* B-tantala [C2/c], ε_biax = +1.2% in the (001) plane: HSE06@PBE calculated direct band gap 5.131 eV; vs experiment: unstrained Ta2O5 (Amm2): band gap 4.0 eV (powder, diffuse reflectance)
* ZnPbS₂ [P6̄m2]: HSE06 calculated direct band gap 0.714 eV
* ZnHgSeTe [R3m], ε_biax = -2% in the (101̄0) plane: HSE06 calculated direct band gap 0.558 eV
* Hg2SeTe [P3m1], +1.2% uniaxial strain along [11-20]: r2SCAN (remark: doubtful: the gap is so narrow that the bands may be crossed or inverted) calculated direct band gap 0.036 eV
* CdI2-type MgI2 [P-3m1]: GW (G0W0 from LDA) calculated direct band gap 5.276 eV
* TiSi₅N₈ [F4̄3m]: HSE06 calculated direct band gap 4.634 eV
* TaAgCs₂S₄ [Fddd], under uniaxial strain of +3% in the [001] direction: PBEsol calculated direct band gap 2.586 eV
* Al₂SnSiO₆ [R3], using the SnAl₂GeO₆ cell parameters: HSE06@PBE calculated direct band gap 3.333 eV
* ordered GeS₀.₅Se₀.₅ [Pmn2₁]: HSE06@PBE calculated direct band gap 1.679 eV; vs experiment: GeS0.5Se0.5 (alloy, Pnma): smallest direct gap 1.38 eV (polarised absorption and photoreflectance)
* ordered AlSe₀.₇₅S₀.₂₅ [P3m1]: PBE0 calculated direct band gap 3.800 eV
* M'-yttrium tantalate, ε_biax = -0.5% in the (100) plane: PBE calculated direct band gap 4.484 eV; vs experiment: unstrained YTaO4 (C2/c): optical gap 5.0 eV (single crystal, absorption edge from Tauc plots of polarized transmittance)
* sphalerite-type cadmium telluride, under uniaxial strain of +0.5% in the [111] direction: PBEsol calculated direct band gap 0.627 eV; vs experiment: unstrained CdTe (zincblende, F-43m): band gap 1.4 eV
* potassium hexachlorostannate(IV) (K₂SnCl₆) [P2₁/c]: HSE06 calculated direct band gap 4.218 eV
* MgZnCl4 [C2/m], -1.6% biaxial strain in the (100) plane: HSE06@PBE calculated direct band gap 6.151 eV
* 2H β-gallium(II) selenide: GW (G0W0 from PBE) calculated direct band gap 1.788 eV; vs experiment: smallest direct gap 1.97 eV (powder, diffuse reflectance)
* CdCO3 [R-3c], on the lattice of ZnCO3: PBE calculated direct band gap 4.423 eV